| compound | symmetry | system | measured | functional | remark | result |
|---|---|---|---|---|---|---|
| InBiSe2 | R3m | +1.5% uniaxial strain along [1-100], other dimensions held | - | r²SCAN+rVV10 | - | harmonic mean of the directional hole effective masses 0.262 m_e; strain energy 1.117 meV per atom; σ$_{uniaxial}$ (tensile > 0) 0.817 GPa |
| In1 K1 Se2 | R-3m | cell parameters taken from AgInSe$_2$ | In1 K1 Se2 (C2/c): band gap 2.71 eV (film, UV/visible spectroscopy) | HSE06 | - | theoretical band gap 2.67 eV |
| Hf3 Ta1 Ti4 | P4/mmm | - | - | PBEsol | - | E$_f$ 0.09 eV/atom |
| Li2MnCl4 | I-42m | spins up-up-down | - | HSE06 | - | net magnetization 0.24 μB per atom |
| Li2 S6 Si1 Tl2 | Cc | - | - | HSE06 | - | electron effective mass m* 0.37 m_e |
| Co6 Fe1 Ga4 Mn1 | I4/mmm | - | - | r2SCAN | doubtful | net magnetization 0.81 μB per atom |
| ordered Ga$_{0.2}$Al$_{0.8}$As$_{0.4}$Sb$_{0.6}$ | I-4m2 | -1% equibiaxial strain in (001) | - | r2SCAN | - | electron effective mass m* 0.20 m_e |
| S2 Se2 V1 Zr1 | P-3m1 | -1% equibiaxial strain in (0001) | - | rev-vdW-DF2 | - | DOS spin polarization near E$_F$ 35.24 %; largest on-site spin moment 1.014 Bohr magnetons; strain energy 1.933 meV per atom; average in-plane normal stress (+ tensile, − compressive) -1.315 GPa |
| C1 O2 | Pbcn | -2.25% biaxial strain parallel to (100), zero out-of-plane strain | - | HSE06+D3 | - | average nearest-neighbour interatomic distance 1.162 Å; distance from carbon to the closest atom in its first coordination shell 1.162 Å; first-shell C bond distance (max.) 1.162 Å |
| SrMgSi | Pnma | -2% uniaxial strain along [100] | - | PBEsol | - | mean atomic volume 24.4 A^3/atom |
| Pt1 Se3 Te1 Zr1 | Cm | - | - | r²SCAN+D3(BJ) | - | electronic density of states near the Fermi level (within about 0.2 eV) 0.197 states/eV per atom |
| Mg1 Ni12 Si3 | P4/mmm | - | - | PBEsol | - | C13 172.9 GPa; C33 290.5 GPa; C44 134.9 GPa; largest on-site spin moment 0.214 Bohr magnetons; Poisson's ratio (Voigt–Reuss–Hill average) 0.301; aggregate compressional wave velocity V$_P$ 6.568 km s⁻¹ |
| C17H22B10 | P-1 | at 1 GPa | C17H22B10 (P-1) at ambient pressure: volume 9.63 Å³/atom (293 K, diffraction) | rVV10 | - | mean atomic volume 8.5 A^3/atom |
| Hf1 S4 Ta2 Te2 | P3m1 | - | - | rev-vdW-DF2 | - | mean atomic volume 22.1 A^3/atom |
| ordered MoIn$_{0.5}$Ga$_{0.5}$O$_4$ | Imm2 | - | - | PBEsol | - | electronic density of states near the Fermi level (within about 0.4 eV) 0.379 states/eV per atom; DOS spin polarization near E$_F$ 39.85 %; largest on-site spin moment 0.554 Bohr magnetons |
| Au1 Ge1 Y1 Zn2 | I4mm | - | - | r2SCAN | - | bulk modulus B$_0$ 99 GPa |